SbPSe3 in R3m, #160 by r²SCAN+rVV10 with independent particles and HSE06's gap, where absorption reaches 1 per μm (remark: by direct transitions alone, 0.05 eV above the indirect gap) => optical absorption edge taken at α = 1 μm⁻¹ 0.76 eV
KNaTe in Pnma, #62 by r²SCAN+rVV10 => average volume per atom 33.2 Å^3/atom [experiment: volume 33.78 Å³/atom (diffraction)]
Si3As2PCl3 in P31m by r²SCAN+rVV10 => ΔE_f -0.67 eV atom⁻¹
LiTlIn in P4mm, #99 by r²SCAN, from the optical spectrum => Drude plasma frequency 6.99 eV